As measured, Si (phase not stated) has an electron mass of 0.19 m_e (light electrons (smaller of two masses)). We ran rSCAN on hexagonal diamond silicon and found that its electron effective mass m* is 0.27 mₑ.
In experiments on V (Im-3m) at ambient pressure, the volume is 13.85 Å³/atom (300 K, diffraction). When bcc vanadium (at 4 GPa) is calculated with PET-OMat-S (machine-learned potential), the cell volume per atom is 13.1 A^3/atom.
Experimentally, unstrained PtS (P42/mmc) has a volume of 18.36 Å³/atom (diffraction). When PtS [P42/mmc] (-1.5% biaxial strain in the (001) plane) is calculated with GFN1-xTB (tight binding) (remark: doubtful: it relaxed to a cell whose proportions differ from the given one's by over 8%), the cell volume per atom is 18.4 A^3/atom.
When Nb3Sb [Pm-3n, no. 223] (-3.6% uniaxial strain along [001], other dimensions held) is calculated with DFT (r2SCAN) (remark: doubtful), the density of states within about 0.2 eV of the Fermi energy is 0.420 states/eV per atom.
When ZnTe (F-43m) is measured, a = 6.1 Å (cubic) and the density is 5.51 g/cm³ (300 K). When ZnTe [F-43m] is calculated with DFT (PBEsol), the length of lattice vector a is 6.068 Å, the density is 5.737 g/cc, the nearest-neighbor distance averaged over all atoms is 2.628 Å and the average distance between Zn and its 4 nearest neighbours is 2.628 Å.
When Mo2WTa [Fm-3m, no. 225] is calculated with DFT (PBEsol) (remark: without LO-TO splitting), the highest-frequency Γ mode without LO–TO splitting is 236 cm^-1.
When GaAl3N4 [P-4m2] is calculated with DFT (PBEsol), the GH is 115.4 GPa, the aggregate Young's modulus Y (VRH) is 290.0 GPa, the elastic modulus C11 is 393.1 GPa, the elastic modulus C12 is 48.07 GPa and the elastic modulus C13 is 156.5 GPa.
When L12 Pd3Sn [Pm-3m] is calculated with DFT (LDA), the GH is 70.48 GPa, the aggregate Young's modulus Y (VRH) is 188.8 GPa, the elastic modulus C11 is 265.9 GPa, the elastic modulus C12 is 160.5 GPa, the elastic modulus C44 is 85.67 GPa and the isotropic Poisson ratio (VRH) is 0.339.
When Ru2MoNi [P-6m2] is calculated with SCAN, the cell volume per atom is 13.2 A^3/atom.
When rhombohedral perovskite potassium niobate (-1.5% biaxial strain in the (0001) plane) is calculated with DFT (PBE), the calculated band gap is 2.04 eV.
We ran MACE-MPA-0 (machine-learned potential) on CsLaS2 [R-3m] and found that its cell volume per atom is 33.2 A^3/atom.
When ordered Ga0.5In0.5N [I-42d, no. 122] is calculated with PET-OMAD-S (machine-learned potential), the bulk modulus K is 153 GPa.
Measurements on unstrained GaSrSiH (P3m1) find a volume of 19.00 Å³/atom (diffraction). We ran PET-OMat-S (machine-learned potential) on GaSrSiH [P3m1, no. 156] (+1.2% biaxial strain in the (0001) plane) and found that its cell volume per atom is 19.3 A^3/atom.
When fluorite cadmium fluoride [Fm-3m, no. 225] (at 5 GPa) is calculated with WC, the hole effective mass mh* harmonically averaged over directions is 2.748 mₑ.
When NbMoHf2N4 [I-4m2, no. 119] is calculated with DFT (PBE), the formation energy is -1.14 eV per atom.
When CdK2Cl4 [I4/mmm, no. 139] is calculated with HSE06@PBE, the calculated band gap is 4.49 eV.